DFT results

1. trigonal GaInBAs3 (space group P3m1, No. 156): HSE06 calculated band gap Eg 0.00 eV
2. cubic WO3 (space group Pm-3m, No. 221): GW (G₀W₀@PBE) calculated band gap Eg 1.05 eV; vs experimental value: WO3 (phase not stated): band gap = 2.8 eV (indirect, approximate)
3. tetragonal SnScLa (space group I4/mmm, No. 139): LDA calculated band gap Eg 0.00 eV
4. orthorhombic ordered Sn0.5Si0.5O2 (space group C222_1, No. 20): r2SCAN calculated band gap Eg 3.53 eV
5. rutile-type ZnF2, P = 2.5 GPa: PBEsol calculated band gap Eg 3.39 eV; vs experimental value: ZnF2 (P42/mnm) at ambient pressure: band gap = 7.0 eV
6. In2Si2O7 (space group C2/m), +0.75% biaxial strain in the (100) plane: PBE+D3(BJ) calculated band gap Eg 2.52 eV
7. cubic ordered BaZr0.5Ti0.5O3 (space group Fm-3m, No. 225), -1% equibiaxial strain in (001): HSE03 calculated band gap Eg 3.68 eV; vs experimental value: unstrained BaZr0.5Ti0.5O3 (alloy, Pm-3m): band gap = 3.3 eV (diffuse reflectance)
8. Sn5Si3 (space group P-43m): HSE06 calculated band gap Eg 0.26 eV